DFT results

DFT-PBEsol run on Cu₂TaN₂Br (P6̄m2) finished: density of states within about 0.2 eV of the Fermi level = 0.726 states/eV per atom
PET-OMat-S (machine-learned potential) run on L10 CoFe (P4/mmm), at 7.5 GPa finished: enthalpy relative to the CsCl type structure = 0.000 meV/atom
SevenNet-l3i5+D3(BJ) (machine-learned potential) run on ordered K₀.₅Li₀.₅Ta₀.₅Nb₀.₅O₃ (R3) finished: volume = 13 Å³/atom
DFT (r2SCAN) run on CuAu-type In₀.₅Ga₀.₅As finished: shear modulus (Hill average) = 36.16 GPa, Young's modulus (Hill average) = 91.28 GPa, energy relative to the P3m1 structure = -19.87 meV/atom, Poisson's ratio (Hill average) = 0.262, Vickers hardness (empirical estimate) = 5.460 GPa
BLYP run on W2S3Se (P-6m2), P-6m2 order with 20% unlike pairs (remark: doubtful: it includes the strain energy of another functional's geometry) finished: energy of formation = -0.7 eV/atom
DFT-PBE run on ordered Mg₀.₆Zn₀.₄O (R3̄m) finished: hole mass (harmonic mean over directions) = 1.153 m_e
LAK run on Fe₃Co₂Mn (P4/mmm) finished: density of states within about 0.2 eV of the Fermi level = 0.439 states/eV per atom, spin polarisation near the Fermi level = -38.41 %, largest spin moment on one atom = 3.075 μB
EAM (force field) run on Co₃Pd (P6̄m2) finished: shear modulus (Hill average) = 56.90 GPa, Young's modulus (Hill average) = 154.2 GPa, elastic constant C11 = 258.7 GPa, elastic constant C12 = 157.5 GPa, elastic constant C13 = 121.3 GPa, elastic constant C33 = 282.0 GPa
MACE-MPA-0 (machine-learned potential) run on Ba₂SnTe₄ (I4/mmm) finished: lowest optical phonon at the zone centre (negative if imaginary) = -35.95 cm⁻¹
DFT-PBEsol run on ordered Cs₀.₅Rb₀.₅Cl (P3̄m1), under biaxial strain of +3% in the (0001) plane finished: energy relative to the unstrained cell = 4.831 meV/atom, mean in-plane stress, positive in tension = 0.727 GPa
LDA (VWN) run on gamma-titanium monohydride (P4₂/mmc), under biaxial strain of +1.5% in the (001) plane finished: density of states within about 0.2 eV of the Fermi level = 0.631 states/eV per atom, mean Fermi velocity = 2.394 10⁵ m/s
DFT-PBE run on LaBiAl₂O₆ (Imm2) finished: calculated band gap = 3.0 eV
DFT-PBEsol run on TaVFe₂ (P4/mmm) finished: density = 11.44 g/cm³, mean distance to the nearest neighbour = 2.474 Å, lattice constant a = 2.800 Å, lattice constant c = 6.363 Å, mean distance from the Fe site to its 13 nearest neighbours = 2.637 Å
PET-OMat-S (machine-learned potential) run on ordered In₀.₂₅Ga₀.₇₅N (P3m1) (remark: without LO-TO splitting) finished: top optical phonon = 682 cm-1
DFT-PBE run on V₂CoNiSi₈ (R3m), under biaxial strain of -1% in the (0001) plane finished: volume = 14 Å³/atom
revPBE run on ScInGaN3 (P3m1), +2.25% uniaxial strain along [1-100], other dimensions held finished: calculated smallest direct gap = 0.872 eV
GLLB-SC run on beta-quartz silica, uniaxially strained by +1% along [0001] finished: calculated smallest direct gap = 9.693 eV; vs measured: unstrained SiO2 (P42/mnm): optical gap 8.75 eV (single crystal, 290 K, optical absorption threshold)
DFT (LDA) run on 1T-hafnium disulfide, under biaxial strain of -2% in the (0001) plane finished: lowest optical phonon at the zone centre (negative if imaginary) = 154.4 cm⁻¹
PET-OMAD-S (machine-learned potential) run on rock-salt TaC (Fm-3m) finished: bulk modulus = 307 GPa; vs measured: bulk modulus 330 GPa
LDA (VWN) run on LiCuS (P6₃/mmc), under biaxial strain of +3% in the (0001) plane finished: hole mass (harmonic mean over directions) = 0.235 m_e
rev-vdW-DF2 run on WCrO6 (P21/m) finished: volume = 12 Å³/atom
PBE+U run on CsK₂Mn₃F₉ (P6₃/mmc) finished: largest spin moment on one atom = 4.660 μB
DFT-PBE run on ordered Ge₀.₅Si₀.₅S₂ (I4̄), uniaxially strained by +2.4% along [110] finished: volume = 25 Å³/atom
DFT-PBE run on antifluorite Rb2S (Fm-3m), -3% biaxial strain in the (001) plane, other dimensions held finished: mean distance to the nearest neighbour = 3.311 Å, shortest distance from Rb to its first shell of neighbours = 3.311 Å, longest distance from Rb to its first shell of neighbours = 3.311 Å